Calculated properties

Calculations on monoclinic Cs₄NiPdO₄ [C2/m] with r2SCAN+rVV10 yield a theoretical Eg (direct) of 0.98 eV.
Calculations on orthorhombic Rb₂S₂ (dirubidium disulfide) [Immm] with HSEsol yield a theoretical Eg (direct) of 2.95 eV, a volumetric mass density of 2.71 g/cc and a formation energy ΔEcp relative to the most competing phases of 6 meV per atom. In experiments on Rb2S2 (phase not stated), the density is 2.79 g/cm³.
With hybrid DFT (HSE06), we obtain for tetragonal TlInSnTe₄ [I4̄] a theoretical Eg (direct) of 1.75 eV.
Calculations on orthorhombic Sr₂Mn₂BiAs₃ [Imm2] with hybrid DFT (HSE06) yield a theoretical Eg (direct) of 0.59 eV and a volumetric mass density of 5.87 g/cc.
With hybrid DFT (HSE06), we obtain for monoclinic IrSBr₅ [Cc] a theoretical Eg (direct) of 2.94 eV.
Calculations on α-germanium(II) selenide with hybrid DFT (HSE06) yield a theoretical Eg (direct) of 1.42 eV. Experiment gives it a smallest direct gap of 1.21 eV (orthorhombic layered, 300 K, photoreflectance).
Calculations on triclinic Ba₃P₁₄ [P1̄] with hybrid DFT (HSE06) yield a theoretical Eg (direct) of 2.55 eV.
Calculations on rhombohedral LiY₂CuTe₄ [R3m] with hybrid DFT (HSE06) yield a theoretical Eg (direct) of 2.08 eV.
Calculations on trigonal Cs₂PtF₆ (caesium hexafluoroplatinate(IV)) [P3̄m1] with hybrid DFT (HSE06) yield a theoretical Eg (direct) of 5.08 eV, a volumetric mass density of 5.38 g/cc and a formation energy ΔEcp relative to the most competing phases of 9 meV per atom.
With DFT (PBE), we obtain for tetragonal KGaS₂ (potassium gallium disulfide) [I4̄2d] a theoretical Eg (direct) of 2.52 eV.
Calculations on monoclinic Rb₃LaF₆ [P2₁/c] with DFT (r2SCAN) yield a theoretical Eg (direct) of 6.84 eV.
Calculations on orthorhombic Li₂BC₃N₃ [Pmmn] with DFT (r2SCAN) yield a theoretical Eg (direct) of 1.38 eV.
Calculations on orthorhombic K₄Ag₂Te₃ [Cmcm] with hybrid DFT (HSE06) yield a theoretical Eg (direct) of 2.70 eV.
With DFT (r2SCAN), we obtain for orthorhombic Ba₄GeSiO₄ [Pmn2₁] a theoretical Eg (direct) of 1.37 eV.
Calculations on rhombohedral MgPdBr₆ [R3] with vdW-DF-cx yield a theoretical Eg (direct) of 1.14 eV.
With hybrid DFT (HSE06), we obtain for rhombohedral Li₂ZrTeO₆ [R3] a theoretical Eg (direct) of 5.27 eV.
With r2SCAN+U, we obtain for tetragonal La₂Ni₂O₅ [P4/mmm] a theoretical Eg (direct) of 1.96 eV.
Calculations on rhombohedral Tl₃SbS₃ [R3m] with HSEsol yield a theoretical Eg (direct) of 1.04 eV, a theoretical band gap including spin-orbit coupling of 0.86 eV, a volumetric mass density of 7.18 g/cc and a formation energy ΔEcp relative to the most competing phases of 52 meV per atom. As measured, Tl3SbS3 (R3m) has a band gap of 1.48 eV (direct).
With hybrid DFT (HSE06), we obtain for tetragonal RbNaPdH₂ [I4mm] a theoretical Eg (direct) of 1.47 eV.
With hybrid DFT (HSE06), we obtain for BaPbP2S6 [Pc] a theoretical Eg (direct) of 3.29 eV.
Calculations on rhombohedral MgSO₃·6H₂O [R3] with r2SCAN+rVV10 yield a theoretical Eg (direct) of 5.68 eV.
Calculations on Bi25O24Cl27 [Pm] (no spin) with r2SCAN+rVV10 yield a theoretical Eg (direct) of 2.97 eV.
With r2SCANh, we obtain for trigonal Ba₂Sr₂Nb₂O₉ [P3̄] a theoretical Eg (direct) of 5.18 eV, a volumetric mass density of 5.35 g/cc and a formation energy ΔEcp relative to the most competing phases of -2 meV per atom.
With hybrid DFT (HSE06), we obtain for monoclinic Ba₂ZnS₃ [C2/m] a theoretical Eg (direct) of 3.11 eV. In the lab, Ba2ZnS3 (Pnma) shows a band gap of 3.18 eV (powder, optical absorption spectrum).